Computed values

Crystal; Space group; Case; Method; Remark; Result; expt.
InSn2Te3; No. 12; -; r²SCAN+SOC; -; N(E) within ~0.4 eV of EF 0.343 states/eV per atom; -
SOF2; P1; -; r²SCAN+D3(BJ); -; average volume per atom 15.8 Å3/atom; -
SnSi3; Pmmn; -; GFN1-xTB (tight binding); -; average volume per atom 24.2 Å3/atom; -
BaSrMgAs2; No. 36; 1 GPa; PBEsol; without LO-TO splitting; highest phonon wavenumber at q = 0 (without LO–TO splitting) 278 cm^-1; -
Mg2PbSiP4; No. 82; fixed Mg2PbSiAs4 cell; PBEsol; without LO-TO splitting; highest phonon wavenumber at q = 0 (without LO–TO splitting) 400 cm^-1; -
In4BPAs4; No. 44; -; r2SCAN; -; frequency of the lowest Γ-point optical mode (negative values denote imaginary frequencies) -158.4 cm^-1; -
Hg7S4Se3; No. 160; -; r2SCAN; without LO-TO splitting; highest phonon wavenumber at q = 0 (without LO–TO splitting) 272 cm^-1; -
GeP; No. 166; -; BEEF-vdW; -; average volume per atom 23.6 Å3/atom; GeP (C2/m): volume 20.75 Å³/atom (90 K, diffraction)
NbV3W2; No. 156; -; TPSS; doubtful: it includes the strain energy of another functional's geometry; mixing energy relative to V2W and Nb2W in the P-3m1 structure 32.50 meV per atom; -
hexagonal InGaO3; No. 194; -1.5% [11-20] uniaxial strain; PBEsol; -; average volume per atom 11.5 Å3/atom; unstrained InGaO3 (P63/mmc): volume 11.42 Å³/atom (diffraction)
Ni3PtN; No. 221; -; MACE-MPA-0 (machine-learned potential); -; "polycrystalline longitudinal elastic wave velocity vl 5.224 km s⁻¹; isotropic aggregate VS 2.538 km s⁻¹; ΘD (elastic) 382.9 K"; -
Sc2Ru2Al; No. 71; -; PET-OMat-S (machine-learned potential); -; frequency of the lowest Γ-point optical mode (negative values denote imaginary frequencies) 121.9 cm^-1; -